Calculated properties

Formula & Space group & System & Method & Remark & Result & measured \\
\hline
Bi2STeCl2 & P3m1 & Sb substituting for Te, 11.1% Sb & PBEsol+D3(BJ) & - & calculated widest gap near the Fermi level 0.728 eV; calculated gap between filled and empty levels 0.000 eV & - \\
CaB$_2$SnO$_6$ & R$\bar{3}$ & neutral hydrogen interstitial defect (H$_\text{i}$), 40 atoms/cell & evGW0@r2SCAN & - & calculated widest gap near the Fermi level 2.861 eV; calculated gap between filled and empty levels 2.750 eV & - \\
Zn$_7$Se$_2$Te$_5$ & Cm & chlorine dopant on a tellurium site (Cl$_\text{Te}$) (site 5 of 5), on 1 of 15 sublattice sites & hybrid DFT (HSE06) & - & calculated widest gap near the Fermi level 1.373 eV; calculated gap between filled and empty levels 0.000 eV & - \\
BaWN$_3$ & P1 & neutral barium vacancy (V$_\text{Ba}$) (site 1 of 2), 30 atoms/cell & r2SCAN+rVV10 & - & calculated widest gap near the Fermi level 0.556 eV; calculated gap between filled and empty levels 0.345 eV & - \\
YScTa2O8 & C2 & S substituting for O (site 4 of 4), 1 in 16 & DD-r2SCANH & - & calculated widest gap near the Fermi level 4.901 eV; calculated gap between filled and empty levels 4.901 eV & - \\
enargite-type Cu$_3$PS$_4$ & - & antimony dopant on a sulfur site (Sb$_\text{S}$) (site 2 of 3), x_Sb = 3.12% & hybrid DFT (HSE06) & - & calculated widest gap near the Fermi level 0.796 eV; net spin moment of the cell 1 μB; largest spin moment on one atom 0.347 μB & - \\
Sr$_2$H$_3$B$_5$O$_{11}$ & C2 & - & DFT-PBEsol & - & calculated widest gap near the Fermi level 5.525 eV; calculated gap between filled and empty levels 5.525 eV & - \\
LuOBr & - & tellurium dopant on a bromine site (Te$_\text{Br}$) in a sheet, x_Te = 25% & hybrid DFT (HSE06) & doubtful & calculated widest gap near the Fermi level 1.204 eV & - \\
MgC$_5$P$_2$H$_{16}$O$_9$Cl$_2$ & P$\bar{1}$ & neutral oxygen vacancy (V$_\text{O}$) (site 1 of 9), 70 atoms/cell & r2SCAN+rVV10 & - & calculated widest gap near the Fermi level 4.988 eV; calculated gap between filled and empty levels 4.988 eV & - \\
GeI2 & P63mc & Ga substituting for Ge, 1 in 8 & hybrid DFT (HSE06) & doubtful: the moment doesn't fit the electron count, so bands are partly filled on this k-mesh & calculated widest gap near the Fermi level 1.292 eV; calculated gap between filled and empty levels 0.000 eV; net spin moment of the cell 0.501 μB; largest spin moment on one atom 0.167 μB & undoped GeI2 (P-3m1): band gap = 2.59 eV (optical measurement) \\
Pb$_4$CdSTe$_4$ & C2/m & neutral tellurium on the lead site (Te$_\text{Pb}$) (next to 3 S and 3 Te), 30 atoms/cell & revPBE0 & - & calculated widest gap near the Fermi level 1.318 eV; calculated gap between filled and empty levels 1.318 eV & - \\
Mg$_2$Ni$_3$O$_8$ & C2/m & - & SCAN0 & - & calculated widest gap near the Fermi level 3.569 eV; calculated gap between filled and empty levels 3.569 eV & - \\
ordered InP$_{0.4}$Sb$_{0.6}$ & Cm & - & r2SCANh & - & calculated widest gap near the Fermi level 0.254 eV; calculated gap between filled and empty levels 0.254 eV & - \\
SnGe$_2$STe$_2$ & P3m1 & neutral tin vacancy (V$_\text{Sn}$), 24 atoms/cell & hybrid DFT (HSE06) & - & calculated widest gap near the Fermi level 0.996 eV; calculated gap between filled and empty levels 0.000 eV & - \\
Ba$_2$Zn$_2$O$_2$SeTe & P3m1 & iodine dopant on a selenium site (I$_\text{Se}$), on 1 of 4 sublattice sites & DD-RSH-CAM & doubtful & calculated widest gap near the Fermi level 0.933 eV; net spin moment of the cell 0.500 μB; largest spin moment on one atom 0.030 μB & - \\
CaHCl2 & P-1 & - & ωB97X & - & calculated widest gap near the Fermi level 12.22 eV; calculated gap between filled and empty levels 12.22 eV & - \\
GaAl$_5$P$_6$ & P31m & indium dopant on an aluminum site (In$_\text{Al}$) (site 1 of 2), on 1 of 15 sublattice sites & DFT (r2SCAN) & - & calculated widest gap near the Fermi level 2.007 eV; calculated gap between filled and empty levels 2.007 eV & - \\
Mg$_2$LaNbN$_4$ & Pmn2$_1$ & - & hybrid DFT (HSE06) & - & calculated widest gap near the Fermi level 3.536 eV; calculated gap between filled and empty levels 3.536 eV & - \\
Rh2O3(II)-type Al$_2$O$_3$ & - & tellurium dopant on an aluminum site (Te$_\text{Al}$), on 1 of 16 sublattice sites & DFT-PBEsol & - & calculated widest gap near the Fermi level 2.477 eV; calculated gap between filled and empty levels 0.491 eV & undoped Al2O3 (α, R-3c): band gap = 8.8 eV (300 K) \\
ordered Mg$_{0.5}$Cd$_{0.5}$S$_{0.5}$Se$_{0.5}$ & P3m1 & neutral hydrogen interstitial defect (H$_\text{i}$), 48 atoms/cell & LAK & doubtful: the moment doesn't fit the electron count, so bands are partly filled on this k-mesh & calculated widest gap near the Fermi level 1.584 eV; calculated gap between filled and empty levels 0.000 eV & - \\
Ge$_2$As$_2$Te$_5$ & P$\bar{3}$m1 & - & r2SCAN+SOC & - & calculated widest gap near the Fermi level 0.220 eV; calculated gap between filled and empty levels 0.220 eV & - \\
Zn2SiO4-V & Imma & Ni substituting for Si, 1 in 4 & hybrid DFT (HSE06) & doubtful: the moment doesn't fit the electron count, so bands are partly filled on this k-mesh & calculated widest gap near the Fermi level 1.917 eV; calculated gap between filled and empty levels 0.000 eV; net spin moment of the cell 3 μB; largest spin moment on one atom 2.059 μB & undoped Zn2SiO4 (willemite, R-3): band gap = 5.4 eV \\
ordered Sn$_{0.25}$Ge$_{0.75}$Se$_{0.25}$Te$_{0.75}$ & Pm & neutral selenium on the tellurium site (Se$_\text{Te}$) (site 1 of 3), 32 atoms/cell & HSE12 & - & calculated widest gap near the Fermi level 0.695 eV; calculated gap between filled and empty levels 0.695 eV & - \\
ordered PbS$_{0.2}$Se$_{0.6}$Te$_{0.2}$ & Cm & - & hybrid DFT (HSE06) & - & calculated widest gap near the Fermi level 0.894 eV; calculated gap between filled and empty levels 0.894 eV & - \\
FrLiWO$_4$ & I$\bar{4}$ & neutral francium vacancy (V$_\text{Fr}$), 28 atoms/cell & DFT-PBEsol & - & calculated widest gap near the Fermi level 4.704 eV; calculated gap between filled and empty levels 0.000 eV & - \\
Ag$_2$ZnAlF$_7$ weberite & - & - & hybrid DFT (HSE06) & - & calculated widest gap near the Fermi level 3.833 eV; calculated gap between filled and empty levels 3.833 eV & - \\
CuHg2BS4 & I-4 & - & HISS+SOC & - & calculated widest gap near the Fermi level 1.927 eV; calculated gap between filled and empty levels 1.927 eV & - \\
Ca$_6$PtO$_8$ & Fm$\bar{3}$m & neutral oxygen vacancy (V$_\text{O}$) (6-fold site), 30 atoms/cell & HSE03 & - & calculated widest gap near the Fermi level 2.739 eV; net spin moment of the cell 0.000 μB; largest spin moment on one atom 0.001 μB & - \\
CaSnN2 & I-42d, no. 122 & N-site O, 1/16 substitution & SCAN+rVV10 & - & calculated widest gap near the Fermi level 1.502 eV; calculated gap between filled and empty levels 0.000 eV & undoped CaSnN2 (R-3m): band gap = 2.3 eV (UV-vis diffuse reflectance) \\
ordered AlP$_{0.125}$As$_{0.75}$Sb$_{0.125}$ & Pmm2 & tin dopant on a phosphorus site (Sn$_\text{P}$), on 1 of 4 sublattice sites & hybrid DFT (HSE06) & - & calculated widest gap near the Fermi level 0.898 eV; calculated gap between filled and empty levels 0.000 eV & - \\
Li2HgSnTe4 & I-42m, no. 121 & Sn-site Pb, 1/4 substitution & SCAN & - & calculated widest gap near the Fermi level 0.363 eV; calculated gap between filled and empty levels 0.363 eV & - \\
orthorhombic LaTaO$_4$ & - & cadmium dopant on a tantalum site (Cd$_\text{Ta}$), on 1 of 4 sublattice sites & hybrid DFT (HSE06) & - & calculated widest gap near the Fermi level 2.526 eV; calculated gap between filled and empty levels 1.709 eV; net spin moment of the cell 3 μB; largest spin moment on one atom 0.832 μB & - \\